| Crystal | Symmetry | Case | Theory | V/N [Å3/atom] | lab value |
|---|---|---|---|---|---|
| cubic cadmium(II) fluoride | - | no spin | r2SCAN+rVV10 | 13 | CdF2 (Fm-3m): volume 13.03 Å³/atom (diffraction) |
| BaLaAgTe3 | Pnma | - | r2SCAN+rVV10 | 34 | - |
| Pb3Zr5 | P6_3/mcm, #193 | - | r2SCAN+rVV10 | 23 | volume 23.04 Å³/atom (diffraction) |
| SnGeO3 | R-3, #148 | - | r2SCAN+rVV10 | 15 | - |
| NbKTeO6 | P-31c, #163 | - | r2SCAN | 16 | - |
| Ti3La2O9 | C2/m, #12 | - | r2SCAN | 12 | - |
| Sc4V23GaGe24 | C2 | - | r2SCAN | 15 | - |
| SrMn2As2 | I4/mmm | - | r2SCAN | 22 | - |
| orthorhombic CaGe2O5 | - | - | r2SCANh | 11 | CaGe2O5 (P1): volume 11.28 Å³/atom (diffraction) |
| Zr4SiTe2 | I4/mcm, #140 | - | r2SCAN | 22 | - |
| Ga16ZnMg7Te16Se16 | C2, #5 | - | HSEsol | 28 | - |
| TiErO3Br | C2/m, #12 | - | r2SCAN | 15 | - |
| La2Cu2Ge3 | Cmcm | - | r2SCAN | 20 | - |
| cadmium thiogallate (CdGa2S4) | - | - | r2SCAN | 23 | volume 22.37 Å³/atom (diffraction) |
| In6ScLa5 | Immm, #71 | - | r2SCAN | 29 | - |
| Sr5Ge2N6 | C2/c, #15 | - | r2SCAN | 18 | - |
| AlPt2 | Pmma, #51 | - | r2SCAN | 15 | - |
| NiLiSbO4 | P4_122, #91 | - | HSE06 | 11 | - |
| Zr8C2O | C2/m, #12 | - | r2SCAN | 18 | - |
| BiAlB2O6 | C2, #5 | - | HSE06 | 14 | - |
| SnTl2Se5 | I4/mcm, #140 | - | r2SCAN+rVV10 | 28 | - |
| Ti4O5 | I4/m, #87 | - | r2SCAN+rVV10 | 10 | - |
| LiNbO3-type zinc metatitanate | - | - | r2SCAN | 10 | - |
| Ca2Sb2O7 | Imma | - | r2SCAN+rVV10 | 13 | Ca2Sb2O7 (Fd-3m): volume 12.27 Å³/atom (diffraction) |
| ThCr2Si2-type Co2SmSi2 | - | - | r2SCAN | 15 | - |
| GaHf36Si17C18 | P-6m2, #187 | no spin | r2SCAN | 15 | - |
| Ni2VGa | I4/mmm | - | r2SCAN | 12 | Ni2VGa (Fm-3m): volume 12.23 Å³/atom (diffraction) |
| Pb3SiO5 | P2_1, #4 | - | HSE06 | 17 | - |
| IrPa3Sr8F44 | P1, #1 | - | HSEsol | 15 | - |
| LaRhPdGe2 | I-4m2 | - | r2SCAN | 19 | - |
| Heusler InHfAu2 | - | - | LDA | 18 | volume 17.28 Å³/atom (diffraction) |
| β-zinc molybdate | - | - | r2SCAN+U+rVV10 | 11 | ZnMoO4 (P-1): volume 14.27 Å³/atom (diffraction) |